Computed values

We ran HSEsol on Mg2Cd2CoCu3 (P4/mmm) (2 + 2 superlattice) and found that its mean density of states in a window of roughly ±0.4 eV centred on E_F is 0.264 states/eV per atom and its spin polarisation near the Fermi level is -9.15 %.
When Zr2Si (P4/nmm) is calculated with sX-LDA, the calculated energy band gap is 0.00 eV. When Zr2Si (tetragonal, I4/mcm) is measured, the band gap is 0 eV (metallic, no gap).
When Fe3Ge (Pm-3n) is calculated with HSE06, the V/N is 12.8 A^3/atom. Experimentally, Fe3Ge (P63/mmc) has a volume of 12.21 Å³/atom (diffraction).
When NaPoSe2 (I41/amd) is calculated with MS2 (remark: doubtful: it includes the strain energy of another functional's geometry), the E_f is -0.58 eV/atom.
We ran r2SCAN+D3(BJ) on a sheet of NbSeTe (two layers, parallel, Se over Nb) and found that its a-axis lattice constant is 3.575 Å, its average nearest-neighbour interatomic distance is 2.665 Å, its thickness d from the bottommost to the topmost atom is 10.13 Å and its interlayer separation d (center to center) is 6.658 Å.
We ran BEEF-vdW on PdPt2NiSiGe (P3m1) (3 + 3 superlattice) and found that its mean density of states in a window of roughly ±0.4 eV centred on E_F is 0.327 states/eV per atom.
When FeCo4Pt (Amm2) is calculated with EAM (force field), the G_H is 50.69 GPa, the Hill Young's modulus E_H is 138.8 GPa, the Voigt-Reuss-Hill Poisson ratio ν_VRH is 0.369, the isotropic aggregate V_P is 4.585 km/s, the transverse acoustic velocity v_T in polycrystalline form is 2.090 km/s and the Debye temperature derived from elastic moduli is 309.8 K.
We ran r2SCAN on ZrTiS2 (Pmmn) (2 + 2 superlattice) and found that its D_calc is 5.162 g/cm^3, its average nearest-neighbour interatomic distance is 2.541 Å, its a-axis lattice constant is 3.344 Å, its lattice constant b is 6.742 Å, its c is 11.60 Å and its avg. distance from Ti to its 6 NNs is 2.527 Å.